Computed values

Crystal & Symmetry & System & Method & Remark & Result & observed \\
\hline
CsS3Cl & R3m & - & DFT (PBEsol) & doubtful & unit cell dimension c 14.16 angstrom & - \\
Li₇TaO₆ & #146 & +0.5% biaxial strain in the (10-10) plane & HSE06 hybrid DFT & - & unit cell dimension c 14.64 angstrom; mass per unit volume 4.196 g/cc; nearest-neighbor distance averaged over all atoms 1.920 angstrom; shortest bond length from O to its first coordination sphere 1.857 angstrom; d_max from O to its first coordination shell 2.076 angstrom; lattice strain Δd/d0 of the (10-10) planes -0.364 % & - \\
CsHgNO₃Cl₂ & #194 & +0.5% biaxial strain in the (10-10) plane & r2SCAN meta-GGA & - & unit cell dimension c 11.47 angstrom; mass per unit volume 4.419 g/cc; nearest-neighbor distance averaged over all atoms 1.933 angstrom; shortest bond length from Cl to its first coordination sphere 2.315 angstrom; d_max from Cl to its first coordination shell 2.315 angstrom; lattice strain Δd/d0 of the (10-10) planes -0.380 % & - \\
hexagonal Gd2O3 & P-3m1 & -1.6% biaxial strain in the (11-20) plane & DFT (PBEsol) & - & unit cell dimension c 5.741 angstrom; mass per unit volume 8.815 g/cc; nearest-neighbor distance averaged over all atoms 2.284 angstrom; shortest bond length from Gd to its first coordination sphere 2.226 angstrom; d_max from Gd to its first coordination shell 2.589 angstrom; lattice strain Δd/d0 of the (11-20) planes 1.647 % & unstrained Gd2O3 (Ia-3): density 7.61 g/cm³ \\
CuGePSe & R3m & +1.5% biaxial strain in the (10-10) plane & r2SCAN meta-GGA & - & unit cell dimension c 19.34 angstrom; mass per unit volume 4.948 g/cc; nearest-neighbor distance averaged over all atoms 2.295 angstrom; shortest bond length from Ge to its first coordination sphere 2.376 angstrom; d_max from Ge to its first coordination shell 2.435 angstrom; lattice strain Δd/d0 of the (10-10) planes -1.419 % & - \\
AuAl₈ & #139 & +0.75% biaxial strain in the (100) plane & r2SCAN meta-GGA & - & unit cell dimension c 4.006 angstrom; mass per unit volume 4.740 g/cc; nearest-neighbor distance averaged over all atoms 2.811 angstrom; shortest bond length from Al to its first coordination sphere 2.806 angstrom; d_max from Al to its first coordination shell 2.859 angstrom; lattice strain Δd/d0 of the (100) planes -0.526 % & - \\
anti-CdCl2-type Cs₂O & #166 & +3% biaxial strain in the (0001) plane & DFT (PBEsol) & doubtful & unit cell dimension c 20.14 angstrom; lattice strain Δd/d0 of the (0001) planes -2.475 % & unstrained Cs2O (R-3m): a = 4.256, c = 18.99 Å (X-ray powder diffraction) \\
ZnSc4As4S & R3m & -1% uniaxial strain along [11-20] & r2SCAN meta-GGA & - & unit cell dimension c 52.51 angstrom; mass per unit volume 3.592 g/cc; nearest-neighbor distance averaged over all atoms 2.540 angstrom; shortest bond length from As to its first coordination sphere 2.398 angstrom; d_max from As to its first coordination shell 2.658 angstrom; average transverse strain 0.374 % & - \\
Ba₂LuWO₆ & #123 & +2% uniaxial strain along [100] & r2SCAN meta-GGA & - & unit cell dimension c 8.247 angstrom; mass per unit volume 8.166 g/cc; nearest-neighbor distance averaged over all atoms 2.196 angstrom; shortest bond length from Ba to its first coordination sphere 2.888 angstrom; d_max from Ba to its first coordination shell 3.028 angstrom; average transverse strain -0.433 % & - \\
SnH₂F₂ & #15 & - & r2SCAN+D3(BJ) & - & unit cell dimension c 6.900 angstrom; mass per unit volume 4.255 g/cc; nearest-neighbor distance averaged over all atoms 1.839 angstrom; interaxial angle β in the conventional cell 103.6 deg & - \\
Zr5Te4 & I4/m & +1% uniaxial strain along [100] & r2SCAN meta-GGA & - & unit cell dimension c 3.874 angstrom; mass per unit volume 6.989 g/cc; nearest-neighbor distance averaged over all atoms 2.954 angstrom; shortest bond length from Te to its first coordination sphere 2.935 angstrom; d_max from Te to its first coordination shell 3.097 angstrom; average transverse strain -0.337 % & unstrained Zr5Te4 (I4/m): a = 10.766, c = 3.842 Å (293 K, diffraction) \\
Ti₆O & #163 & +2.4% biaxial strain in the (10-10) plane & r2SCAN meta-GGA & - & unit cell dimension c 9.689 angstrom; mass per unit volume 4.601 g/cc; nearest-neighbor distance averaged over all atoms 2.105 angstrom; shortest bond length from Ti to its first coordination sphere 2.096 angstrom; d_max from Ti to its first coordination shell 2.120 angstrom; lattice strain Δd/d0 of the (10-10) planes -2.432 % & unstrained Ti6O (P-31c): a = 5.14, c = 9.48 Å (diffraction) \\